Compound  Space group  Method  Cell volume per atom [Å3/atom]  lab value
ZnIn2As2Br2  Pmn21  r2SCAN meta-GGA  30.7  -
MgPdF6  P312  r2SCAN meta-GGA  11.5  MgPdF6 (R-3): volume = 12.06 Å³/atom (diffraction)
Pt3TeSe2  P-3m1  rev-vdW-DF2  21.0  -
Sr2La3Nb3O14  C2  r2SCAN meta-GGA  14.6  -
Ra4ThHg5  P4/mmm  r2SCAN meta-GGA  36.1  -
ThRu3B  Pm-3m  r2SCAN meta-GGA  15.2  -
ZnTiN2  Pna21  r2SCAN+rVV10  11.9  -
La2O2S  Amm2  r2SCAN meta-GGA  21.0  La2O2S (P-3m1): volume = 19.70 Å³/atom (diffraction)
CdBi3  Im-3m  r2SCAN+rVV10  31.3  -
SrAlSi5  Pnma  r2SCAN meta-GGA  20.4  -
Ca5Sm2Rh  R-3m  r2SCAN meta-GGA  38.8  -
NaSrI2Br  Pnma  r2SCAN meta-GGA  35.2  -
CaCu3V4O12  R-3  r2SCAN+U  9.7  CaCu3V4O12 (Im-3): volume = 9.66 Å³/atom (diffraction)
KNaFeGeO4  I-4  r2SCAN+U  13.8  -
ScSb3Te6  R-3m  HSE06+D3  29.9  -
Na2TaNbO4  Pm  r2SCAN meta-GGA  11.1  -
La2GeI2  R-3m  r2SCAN+D4  38.1  volume = 37.51 Å³/atom (diffraction)
3R-MoSe2  R3m  r2SCAN+rVV10  20.6  -
HfNbC2  P63/mmc  r2SCAN meta-GGA  12.0  -
Rb7Hf2Re3O12(BO3)4  P3  r2SCAN meta-GGA  17.0  -
BiTeI  Pmmn  rev-vdW-DF2  38.9  -
CuSi2N3  Cmc21  r2SCAN meta-GGA  9.9  -
Cu2BeSiSe4  I-4  r2SCAN meta-GGA  19.7  -
Ag3Ge5P6  I-43m  r2SCAN+rVV10  19.6  volume = 19.64 Å³/atom (diffraction)
K7NaSn2Ge6  Pa-3  r2SCAN meta-GGA  35.1  -
OsBe2  I4/mmm  r2SCAN meta-GGA  10.2  -
CaNi2As2  I4/mmm  DFT (PBEsol)  16.0  -
WOCl4  I4  r2SCAN+rVV10  23.1  volume = 23.94 Å³/atom (diffraction)
ZnGaGeN3  P21  HSE06 hybrid DFT  11.4  -
Ti4TaN5  P63/mmc  r2SCAN meta-GGA  9.7  -
Hf3Be2C4  Pnnm  r2SCAN meta-GGA  11.2  -
Ta2WSi6  C222  r2SCAN meta-GGA  14.0  -